Computed values

PbF2, sheet / HSE06@PBE / CBM depth below vacuum: 3.30 eV
Mn5Co4Ni (P4/mmm) / PBEsol / DOS within ~0.2 eV of E_F: 0.844 states/eV per atom / near-E_F spin polarization: 63.20 % / largest on-site spin moment: 3.161 μB
PtPb3Se2Te2 (Pm) / revPBE (remark: doubtful: it includes the strain energy of another functional's geometry) / ΔE_f: -0.32 eV per atom
HfTi2MoN4 (P3m1) / LDA (VWN) / DOS within ~0.2 eV of E_F: 0.589 states/eV per atom
Pb4Cr2O7 (Cmce) / r²SCAN / largest on-site spin moment: 2.810 μB
AuInAl (F-43m) / SCAN / DOS within ~0.2 eV of E_F: 0.276 states/eV per atom / mean carrier speed at the Fermi energy: 12.72 10⁵ m/s
CoCuIn2 (P-6m2), at 12 GPa / SCAN / total magnetic moment per atom: 0.30 μB/atom
In2TeP (Imma), at 6 GPa / r2SCAN+D3(BJ) / DOS within ~0.2 eV of E_F: 0.169 states/eV per atom
LaNi2Si (R-3m) / r²SCAN / mean atomic volume: 17.3 Å³ per atom [lab value: volume = 17.63 Å³/atom (293 K, diffraction)]
InI (Cmcm), -0.8% uniaxial strain along [010] / rev-vdW-DF2 / electron effective mass: 0.23 m_0
ZrSnSe4, sheet / PBE / E_vac − E_F: 5.98 eV
BeCdSSe (R3m) / WC / directional harmonic mean hole mass ⟨1/m_h*⟩⁻¹: 0.379 m_0
NiAs-type NiSe, +2% biaxial strain in the (0001) plane / AM05 / DOS within ~0.2 eV of E_F: 0.690 states/eV per atom
FeB-type YNi (Pnma) / SevenNet-0 (machine-learned potential) / mean atomic volume: 20.2 Å³ per atom [lab value: volume = 20.34 Å³/atom (diffraction)]
WMo3SeTe7 (Pm), +1% uniaxial strain along [100] / r2SCAN+rVV10 / DOS within ~0.4 eV of E_F: 0.314 states/eV per atom
SiC3 (P-4m2) / GFN1-xTB (tight binding) / calculated minimum direct band gap: 3.256 eV
Mn2TeSe (P3m1), spins ferromagnetic / optB88-vdW / total magnetic moment per atom: 2.48 μB/atom
Ta2B (P-3m1) / PBEsol / ΔE_f: -0.37 eV per atom
CuCo7 (P4/mmm), -0.5% biaxial strain in the (001) plane / PBEsol / total magnetic moment per atom: 1.41 μB/atom
Ti2IrNiSi2 (P2_1/m), -0.75% uniaxial strain along [001] / PBE (remark: doubtful: the average over energy may be far from the value at the Fermi level itself, and can even change the other way) / DOS within ~0.4 eV of E_F: 0.676 states/eV per atom
HfZrV2Si4 (Pm) / LDA / ΔE_f: -0.68 eV per atom
wurtzite AlN (P63mc), -0.5% biaxial strain in the (10-10) plane / PBEsol / directional harmonic mean hole mass ⟨1/m_h*⟩⁻¹: 0.649 m_0
B2Al2N3P (Pmm2) / MS2 / mean atomic volume: 9.5 Å³ per atom
GeSi11 (Cm) / PBEsol / ΔE_f: 0.01 eV per atom
WC-type CrC (P-6m2), -1% biaxial strain in the (0001) plane / PBEsol / DOS within ~0.2 eV of E_F: 0.300 states/eV per atom / mean carrier speed at the Fermi energy: 3.981 10⁵ m/s / elastic strain energy: 3.828 meV/atom / average in-plane stress (σ_xx + σ_yy)/2 (tensile > 0): -7.620 GPa
AgAu2N (P4/mmm), +0.5% biaxial strain in the (001) plane / PBE (remark: without LO-TO splitting) / highest phonon wavenumber at q = 0 (without LO–TO splitting): 458 cm^-1
CaTiO3 (Pm-3m), on the lattice of PbTiO3 / LDA / average nearest-neighbour interatomic distance: 2.106 angstrom / mean distance d_avg of the 12 nearest atoms from the Ca site: 2.750 angstrom
BaPbZr2O6 (P4/mmm), -1.5% uniaxial strain along [110] / LDA (remark: doubtful) / directional harmonic mean hole mass ⟨1/m_h*⟩⁻¹: 1.473 m_0
In3Ga4AlSe8 (P3m1) / PBE+D3(BJ) / electron effective mass: 0.10 m_0
La3Al (Pm-3m) / PBE / minimum optical phonon frequency ω_min at the Γ point (imaginary modes negative): 39.11 cm^-1
W2TiIrO8 (Cmm2) / PW91 / DOS within ~0.4 eV of E_F: 0.386 states/eV per atom
KSnI2Br (Amm2), at 1.5 GPa / r²SCAN / mean atomic volume: 42.3 Å³ per atom